Calculated properties

1. KBaSrO6I (space group R3): DFT (PBEsol) (remark: without LO-TO splitting) highest phonon wavenumber at q = 0 (without LO–TO splitting) 665 1/cm
2. orthorhombic GaInFeMn (space group Pmmm, no. 47), -2% biaxial strain in the (010) plane: hybrid DFT (HSE06) (remark: without LO-TO splitting) highest phonon wavenumber at q = 0 (without LO–TO splitting) 222 1/cm
3. monoclinic Al4AgZnAu4Sr2 (space group C2/m, no. 12), at 2 GPa: PET-MAD-S 1.6 (machine-learned potential) (remark: without LO-TO splitting) highest phonon wavenumber at q = 0 (without LO–TO splitting) 306 1/cm
4. monoclinic H4SnP2F2 (space group C2/m, no. 12), -2% biaxial strain in the (001) plane: PET-OMAD-S+D3(BJ) (machine-learned potential) (remark: without LO-TO splitting) highest phonon wavenumber at q = 0 (without LO–TO splitting) 2406 1/cm
5. Rb2HgSe2 (space group I4/mmm): DFT (r2SCAN) (remark: without LO-TO splitting) highest phonon wavenumber at q = 0 (without LO–TO splitting) 259 1/cm
6. hexagonal CuAuV4C2 (space group P-6m2, no. 187): PET-MAD-S 1.6 (machine-learned potential) (remark: without LO-TO splitting) highest phonon wavenumber at q = 0 (without LO–TO splitting) 717 1/cm
7. cubic Ti4BN3 (space group Pm-3m, no. 221): DFT (r2SCAN) (remark: without LO-TO splitting) highest phonon wavenumber at q = 0 (without LO–TO splitting) 659 1/cm
8. tetragonal AlAuTe2 (space group I-42d, no. 122), on the lattice of AuGaTe2: vdW-DF2 (remark: without LO-TO splitting) highest phonon wavenumber at q = 0 (without LO–TO splitting) 263 1/cm
9. monoclinic Sn5PbSe6 (space group C2/m, no. 12): PET-OMat-S (machine-learned potential) (remark: without LO-TO splitting) highest phonon wavenumber at q = 0 (without LO–TO splitting) 134 1/cm
10. tetragonal Pb2SSe (space group I4_1/amd, no. 141), at 2 GPa: hybrid DFT (HSE06) (remark: without LO-TO splitting) highest phonon wavenumber at q = 0 (without LO–TO splitting) 185 1/cm
11. orthorhombic Ni4TaHfSi4 (space group Cmmm, no. 65), at 20 GPa: DFT (r2SCAN) (remark: without LO-TO splitting) highest phonon wavenumber at q = 0 (without LO–TO splitting) 622 1/cm
12. rhombohedral YBaB2O6 (space group R-3, no. 148): DFT (r2SCAN) (remark: without LO-TO splitting) highest phonon wavenumber at q = 0 (without LO–TO splitting) 1249 1/cm
13. orthorhombic HfCuLaS4 (space group Imma, no. 74): PET-OMAD-S (machine-learned potential) (remark: without LO-TO splitting) highest phonon wavenumber at q = 0 (without LO–TO splitting) 343 1/cm
14. tetragonal Cu2AuY3 (space group P4/mmm, no. 123): PET-MAD-S 1.6 (machine-learned potential) (remark: without LO-TO splitting) highest phonon wavenumber at q = 0 (without LO–TO splitting) 161 1/cm
15. SiGe3 (space group R3m), -1.5% biaxial strain in the (0001) plane: DFT (PBEsol) (remark: without LO-TO splitting) highest phonon wavenumber at q = 0 (without LO–TO splitting) 405 1/cm
16. triclinic Cd2Mg2Se2TeS (space group P1, no. 1): DFT (PBEsol) (remark: without LO-TO splitting) highest phonon wavenumber at q = 0 (without LO–TO splitting) 321 1/cm
17. InGaS2Se (space group Cm), +1.5% biaxial strain in the (001) plane: DFT (r2SCAN) (remark: without LO-TO splitting) highest phonon wavenumber at q = 0 (without LO–TO splitting) 324 1/cm
18. trigonal Zn3Hg3S4Se2 (space group P3m1, no. 156): Stillinger-Weber (force field) (remark: without LO-TO splitting) highest phonon wavenumber at q = 0 (without LO–TO splitting) 446 1/cm
19. monoclinic GaIn3AsPSb2 (space group Cm, no. 8), -1% biaxial strain in the (001) plane: DFT (r2SCAN) (remark: without LO-TO splitting) highest phonon wavenumber at q = 0 (without LO–TO splitting) 337 1/cm
20. cubic RuW2Ta (space group F-43m, no. 216): DFT-LDA (remark: without LO-TO splitting) highest phonon wavenumber at q = 0 (without LO–TO splitting) 195 1/cm
21. orthorhombic iron diboride (space group Pnma, no. 62), at 10 GPa: DFT (PBEsol) (remark: without LO-TO splitting) highest phonon wavenumber at q = 0 (without LO–TO splitting) 973 1/cm
22. tetragonal AgKC2 (space group P4_2/mmc, no. 131): DFT (PBEsol) (remark: without LO-TO splitting) highest phonon wavenumber at q = 0 (without LO–TO splitting) 2002 1/cm; vs experiment: AgKC2 (P4/mmm): highest zone-centre phonon = 1963 cm⁻¹ (Raman)
23. tetragonal Ga2In2Ba (space group I4/mmm, no. 139), +1.2% biaxial strain in the (110) plane: DFT (r2SCAN) (remark: without LO-TO splitting) highest phonon wavenumber at q = 0 (without LO–TO splitting) 199 1/cm
24. tetragonal B3N2As (space group I-4m2, no. 119): DFT (r2SCAN) (remark: without LO-TO splitting) highest phonon wavenumber at q = 0 (without LO–TO splitting) 1009 1/cm
25. L12 niobium trialuminide: hybrid DFT (HSE06) (remark: without LO-TO splitting) highest phonon wavenumber at q = 0 (without LO–TO splitting) 349 1/cm
26. WTaRuNi (space group Pmmm): DFT (PBEsol) (remark: without LO-TO splitting) highest phonon wavenumber at q = 0 (without LO–TO splitting) 238 1/cm
27. CdGa2PbAs4 (space group I-42m): DFT-LDA (remark: without LO-TO splitting) highest phonon wavenumber at q = 0 (without LO–TO splitting) 245 1/cm
28. hexagonal NiGdAs (space group P6_3/mmc, no. 194), on the lattice of LaNiAs: SevenNet-0 (machine-learned potential) (remark: without LO-TO splitting) highest phonon wavenumber at q = 0 (without LO–TO splitting) 211 1/cm
29. rhombohedral CrHf2N (space group R-3m, no. 166): HSE03 (remark: without LO-TO splitting) highest phonon wavenumber at q = 0 (without LO–TO splitting) 524 1/cm
30. D022-Al3Mg (space group I4/mmm, no. 139): PET-OMat-S (machine-learned potential) (remark: without LO-TO splitting) highest phonon wavenumber at q = 0 (without LO–TO splitting) 292 1/cm
31. hexagonal AgCs3Te (space group P6_3/m, no. 176): HSE12s (remark: without LO-TO splitting) highest phonon wavenumber at q = 0 (without LO–TO splitting) 128 1/cm
32. Ga4P2AsSb (space group P-4m2): DFT (PBEsol) (remark: without LO-TO splitting) highest phonon wavenumber at q = 0 (without LO–TO splitting) 351 1/cm